DFT results

HSE06 run on In2Ni3PdZr2 (P-4m2) finished: theoretical E_gap = 0.00 eV
PBEsol+DMFT run on Heusler FeCo2Ge (Fm-3m) finished: theoretical E_gap = 0.00 eV
HSE06 run on HfS2Se2V (P-3m1) (remark: doubtful) finished: theoretical E_gap = 0.37 eV
LDA run on CaGa2 (P6/mmm) finished: theoretical E_gap = 0.00 eV
r2SCAN run on BAl3As2P2 (Pm) finished: theoretical E_gap = 0.96 eV
HSE06+D3(BJ) run on TiSe2 (R-3m), at 2 GPa finished: theoretical E_gap = 0.00 eV [measured: TiSe2 (1T, normal (undistorted) phase, P-3m1) at ambient pressure: band gap 0.08 eV (single crystal, ARPES)]
HSE06 run on Co2P2Zr (I4/mmm) finished: theoretical E_gap = 0.00 eV
HSE06 run on AlNb2Ti (P42/mmc) finished: theoretical E_gap = 0.00 eV
HSE06 run on AgVO3 (C2/m) finished: theoretical E_gap = 2.91 eV
rVV10 run on Co2Fe6NiPd (P4mm) finished: theoretical E_gap = 0.00 eV
OFR2 run on GaAlNSb (P3m1) finished: theoretical E_gap = 0.00 eV
LDA run on Fe2Al2Si (P-3m1) finished: theoretical E_gap = 0.00 eV
HSE06 run on Al2V3Mo2 (C2/m), on the lattice of Hf2V3Mo2 finished: theoretical E_gap = 0.00 eV
HSE06 run on SnTaW2 (Ama2) finished: theoretical E_gap = 0.00 eV
HSE06 run on AlF6Sb (R-3) finished: theoretical E_gap = 6.05 eV
AM05 run on BaAlBO3F2 (P63/m), at 8 GPa finished: theoretical E_gap = 7.05 eV [measured: BaAlBO3F2 (P-62c) at ambient pressure: optical gap 7.52 eV (UV absorption edge)]
r²SCANh run on Li5AgS4 (C2/m) finished: theoretical E_gap = 0.81 eV
rev-vdW-DF2 run on Rb2O8IBr (I-4m2), at 10 GPa finished: theoretical E_gap = 2.77 eV
r2SCAN run on AgPbSr (P-62m) finished: theoretical E_gap = 0.00 eV
HSE06 run on AuPd3Y2 (P4mm), uniaxial [100] strain of +1.5%, laterally clamped finished: theoretical E_gap = 0.00 eV
GW (G0W0@HSE06) run on TiGeO4 (C2/m) finished: theoretical E_gap = 5.12 eV
PBEsol+D3 run on cubic CsPbF3 (Pm-3m) finished: theoretical E_gap = 2.43 eV
PBEsol run on NaPdSb (P63/mmc) finished: theoretical E_gap = 0.00 eV
rev-vdW-DF2 run on C2I6SiY6 (C2/m) finished: theoretical E_gap = 0.34 eV